Simulation summary

Formula	Symmetry	System	Theory	Remark	Result	experiment
TiMoN2	Pmm2	+1% biaxial strain in the (100) plane	DFT-PBE	doubtful	density of states within about 0.2 eV of the Fermi level 0.094 states/eV per atom	-
NiCuSe2S2	P2/m	-	DFT-PBE	-	density of states within about 0.2 eV of the Fermi level 0.579 states/eV per atom	-
rutile VO2	-	uniaxially strained by +1.2% along [001]	DFT-PBE	-	density of states within about 0.2 eV of the Fermi level 0.482 states/eV per atom; spin polarisation near the Fermi level 99.28 %; largest spin moment on one atom 1.184 μB	-
Ga2NP	P3m1, no. 156	+2.4% strain along [0001], no Poisson relaxation	DFT-PBEsol	-	density of states within about 0.2 eV of the Fermi level 0.097 states/eV per atom; energy relative to the unstrained cell 6.607 meV/atom; uniaxial stress, positive in tension 5.599 GPa	-
WMoCo2	Cmmm	on the lattice of TaMoCo2	DFT-PBEsol	-	density of states within about 0.2 eV of the Fermi level 0.707 states/eV per atom; mean Fermi velocity 4.228 10⁵ m/s; largest spin moment on one atom 0.000 μB	-
B20 AlPt	-	-	DFT-r2SCAN	-	density of states within about 0.2 eV of the Fermi level 0.156 states/eV per atom; melting point 1676 K	melting point = 1554 °C
Ni3Cu3Sn2	R-3m	at 10 GPa	DFT-PBE	-	density of states within about 0.2 eV of the Fermi level 0.403 states/eV per atom	-
titanium tungsten nitride TiWN	P31m, no. 157	+2.4% biaxial strain parallel to (0001)	DFT-PBE	-	density of states within about 0.2 eV of the Fermi level 0.469 states/eV per atom; energy relative to the unstrained cell 20.07 meV/atom; mean in-plane stress, positive in tension 10.93 GPa	-
C49 TiSi2	Cmcm	-	DFT-PBE	-	density of states within about 0.2 eV of the Fermi level 0.271 states/eV per atom; Drude plasma energy (mean over directions) 3.109 eV; resistivity times mean free path, ρλ (mean over directions) 24.61 10⁻¹⁶ Ω m²	TiSi2 (Fddd): plasma energy = 4.2 eV (Drude fit to optical constants)
WVS2Te2	P-6m2	-	PBE+D3(BJ)	-	density of states within about 0.2 eV of the Fermi level 0.390 states/eV per atom; spin polarisation near the Fermi level -34.57 %; largest spin moment on one atom 0.672 μB	-
TaSiC2	P6_3mc, no. 186	-	DFT-PBEsol	-	density of states within about 0.2 eV of the Fermi level 0.341 states/eV per atom	-
PtIrGeSi	Pmn2_1, no. 31	-	DFT-PBEsol	-	density of states within about 0.2 eV of the Fermi level 0.141 states/eV per atom	-